With HSE06 hybrid DFT, we obtain for rhombohedral Ag₃AuSe₂ in No. 166 a calculated density of 6.243 g/cm3, an average nearest-neighbor distance of 2.441 angstrom, an a-axis lattice constant of 8.315 angstrom, a lattice constant c of 9.042 angstrom and a mean Se-site bond distance (CN = 4) of 2.459 angstrom. As measured, Ag3AuSe2 (fischesserite, I4132) has a density of 9.05 g/cm³ (calculated from X-ray cell). Calculations on ZnSc2O4 in Fd-3m with r2SCAN meta-GGA yield a calculated density of 4.383 g/cm3, an average nearest-neighbor distance of 2.046 angstrom, an a-axis lattice constant of 8.727 angstrom and a mean Zn-site bond distance (CN = 4) of 2.022 angstrom. Calculations on monoclinic WF₅ in No. 15 with r2SCAN+rVV10 yield a calculated density of 5.860 g/cm3, an average nearest-neighbor distance of 1.878 angstrom, an a-axis lattice constant of 9.356 angstrom, a lattice constant b of 4.925 angstrom, a lattice constant c of 7.544 angstrom and an angle between the a and c axes of the conventional cell of 114.6 deg. Calculations on tetragonal Cs₂N₃I in No. 127 with HSE06 hybrid DFT yield a calculated density of 3.838 g/cm3, an average nearest-neighbor distance of 2.361 angstrom, an a-axis lattice constant of 6.610 angstrom, a lattice constant c of 8.608 angstrom and a mean Cs-site bond distance (CN = 4) of 3.322 angstrom. With r2SCAN meta-GGA, we obtain for rhombohedral SrThI₆ in No. 148 a calculated density of 4.704 g/cm3, an average nearest-neighbor distance of 3.108 angstrom, an a-axis lattice constant of 7.809 angstrom, a lattice constant c of 21.68 angstrom and a mean I-site bond distance (CN = 2) of 3.191 angstrom. Calculations on tetragonal ZnNi₂Si₂ in No. 139 with r2SCAN meta-GGA yield a calculated density of 5.951 g/cm3, an average nearest-neighbor distance of 2.384 angstrom, an a-axis lattice constant of 3.664 angstrom, a lattice constant c of 9.931 angstrom and a mean Zn-site bond distance (CN = 16) of 2.957 angstrom. With r2SCAN meta-GGA, we obtain for tetragonal Sc₂N in No. 141 a calculated density of 3.602 g/cm3, an average nearest-neighbor distance of 2.234 angstrom, an a-axis lattice constant of 4.455 angstrom, a lattice constant c of 9.656 angstrom and a min. NN distance for Sc of 2.234 angstrom. Calculations on TiHf3Mo2C3 in P3m1 with r2SCAN meta-GGA yield a calculated density of 10.42 g/cm3, an average nearest-neighbor distance of 2.192 angstrom, an a-axis lattice constant of 3.150 angstrom, a lattice constant c of 15.05 angstrom and a mean Hf-site bond distance (CN = 3) of 2.247 angstrom. Calculations on tetragonal La₂Mn₂O₃S₂ in No. 139 with HSE06 hybrid DFT yield a calculated density of 5.433 g/cm3, an average nearest-neighbor distance of 2.335 angstrom, an a-axis lattice constant of 4.081 angstrom, a lattice constant c of 18.34 angstrom and a mean S-site bond distance (CN = 4) of 2.705 angstrom. Calculations on trigonal PbGe₂SSe₂ in No. 164 with r2SCAN meta-GGA yield a calculated density of 6.382 g/cm3, an average nearest-neighbor distance of 2.822 angstrom, an a-axis lattice constant of 4.033 angstrom, a lattice constant c of 10.02 angstrom and a mean Ge-site bond distance (CN = 6) of 2.783 angstrom. With r2SCAN meta-GGA, we obtain for tetragonal Sc₂Pd₂PBiO₂ in No. 99 a calculated density of 7.024 g/cm3, an average nearest-neighbor distance of 2.283 angstrom, an a-axis lattice constant of 3.800 angstrom, a lattice constant c of 9.410 angstrom and a mean Sc-site bond distance (CN = 4) of 2.108 angstrom. Calculations on orthorhombic IrRu₂ in No. 71 with r2SCAN meta-GGA yield a calculated density of 15.88 g/cm3, an average nearest-neighbor distance of 2.676 angstrom, an a-axis lattice constant of 2.689 angstrom, a lattice constant b of 3.801 angstrom, a lattice constant c of 8.072 angstrom and a mean Ru-site bond distance (CN = 12) of 2.688 angstrom. With DFT (PBEsol), we obtain for rhombohedral Pb₃MgSnTe₅ in No. 160 a calculated density of 7.408 g/cm3, an average nearest-neighbor distance of 3.126 angstrom, an a-axis lattice constant of 4.460 angstrom, a lattice constant c of 54.74 angstrom and a mean Mg-site bond distance (CN = 6) of 3.014 angstrom. With HSE06 hybrid DFT, we obtain for cubic Na₄AuCl₃ in No. 221 a calculated density of 3.372 g/cm3, an average nearest-neighbor distance of 2.898 angstrom, an a-axis lattice constant of 5.796 angstrom and a mean Na-site bond distance (CN = 6) of 2.898 angstrom. Calculations on monoclinic ordered La₂Te₁.₅Se₀.₅S in No. 6 with r2SCAN+D3(BJ) yield a calculated density of 5.165 g/cm3, an average nearest-neighbor distance of 3.029 angstrom, an a-axis lattice constant of 7.730 angstrom, a lattice constant b of 4.465 angstrom, a lattice constant c of 10.39 angstrom and an angle between the a and c axes of the conventional cell of 104.1 deg. With r2SCAN meta-GGA, we obtain for monoclinic Lu₂ScS₄ in No. 8 a calculated density of 5.712 g/cm3, an average nearest-neighbor distance of 2.610 angstrom, an a-axis lattice constant of 12.56 angstrom, a lattice constant b of 3.773 angstrom, a lattice constant c of 6.540 angstrom and an angle between the a and c axes of the conventional cell of 101.1 deg. Calculations on orthorhombic AlHBr in No. 71 with DFT (PBEsol) yield a calculated density of 2.796 g/cm3, an average nearest-neighbor distance of 2.086 angstrom, an a-axis lattice constant of 3.921 angstrom, a lattice constant b of 4.630 angstrom, a lattice constant c of 14.12 angstrom and a mean Al-site bond distance (CN = 9) of 3.015 angstrom. With HSE06 hybrid DFT, we obtain for trigonal ScSnIO₆ in No. 149 a calculated density of 4.984 g/cm3, an average nearest-neighbor distance of 1.976 angstrom, an a-axis lattice constant of 5.348 angstrom, a lattice constant c of 5.200 angstrom and a mean Sn-site bond distance (CN = 6) of 2.529 angstrom. With r2SCAN meta-GGA, we obtain for tetragonal Pd₅ZnSe in No. 123 a calculated density of 10.26 g/cm3, an average nearest-neighbor distance of 2.602 angstrom, an a-axis lattice constant of 3.952 angstrom, a lattice constant c of 7.010 angstrom and a mean Zn-site bond distance (CN = 12) of 2.758 angstrom. When Pd5ZnSe (P4/mmm) is measured, a = 3.936, c = 6.913 Å (single crystal, 100 K, single-crystal synchrotron X-ray diffraction). With r2SCAN meta-GGA, we obtain for monoclinic Rb₂LaBiTeS₃ in No. 6 a calculated density of 4.730 g/cm3, an average nearest-neighbor distance of 2.976 angstrom, an a-axis lattice constant of 7.568 angstrom, a lattice constant b of 4.350 angstrom, a lattice constant c of 8.339 angstrom and an angle between the a and c axes of the conventional cell of 108.3 deg. With r2SCAN meta-GGA, we obtain for hexagonal W₄NiGaC₂ in No. 187 a calculated density of 14.31 g/cm3, an average nearest-neighbor distance of 2.253 angstrom, an a-axis lattice constant of 3.060 angstrom, a lattice constant c of 12.71 angstrom and a mean W-site bond distance (CN = 3) of 2.109 angstrom. With DFT (PBEsol), we obtain for tetragonal YAg₂Zn₂ in No. 139 a calculated density of 7.757 g/cm3, an average nearest-neighbor distance of 2.624 angstrom, an a-axis lattice constant of 4.054 angstrom, a lattice constant c of 11.34 angstrom and a mean Y-site bond distance (CN = 16) of 3.297 angstrom. With r2SCAN meta-GGA, we obtain for In2GaSbAs2 in I-4m2 a calculated density of 5.526 g/cm3, an average nearest-neighbor distance of 2.610 angstrom, an a-axis lattice constant of 4.320 angstrom, a lattice constant c of 18.39 angstrom and a mean Sb-site bond distance (CN = 4) of 2.779 angstrom. Calculations on monoclinic PdPt₂TeS₅ in No. 8 with r2SCAN+D3(BJ) yield a calculated density of 7.338 g/cm3, an average nearest-neighbor distance of 2.410 angstrom, an a-axis lattice constant of 12.12 angstrom, a lattice constant b of 3.618 angstrom, a lattice constant c of 8.153 angstrom and an angle between the a and c axes of the conventional cell of 96.50 deg.